crystal, symmetry, method, formation energy [eV per atom], experiment
monoclinic Sc₃YO₆, P2₁/m, r2SCAN meta-GGA, -3.82, -
monoclinic ZrTe₃, P2₁/m, r²SCAN+rVV10, -0.83, -
BaSrPb6, R-3m, r2SCAN meta-GGA, -0.46, -
NaCl-type ZrAs, -, r2SCAN meta-GGA, -1.27, -
tetragonal Ru₂LaGe₂, I4/mmm, r2SCAN meta-GGA, -0.74, -
hexagonal Al₃Ti₄Zr₆Sb₃, P-62m, r2SCAN meta-GGA, -0.64, -
B1 LaTe, -, r2SCAN meta-GGA, -1.84, "formation enthalpy = -279.2 kJ/mol (298 K, Knudsen effusion mass spectrometry)"
Ag2InGaSe4, I-4, r2SCAN meta-GGA, -0.54, -
tetragonal InTa₃, P4/mmm, r²SCAN+rVV10, -0.01, -
monoclinic NbZrTe₄, C2/m, r²SCAN+rVV10, -0.75, -
Heusler FeCo₂Ge, -, r2SCAN meta-GGA, -0.21, "formation enthalpy = -46 kJ/mol (give or take 0.022, at 298 K, by direct synthesis calorimetry)"
orthorhombic ZrHfC, Imma, r2SCAN meta-GGA, -0.75, -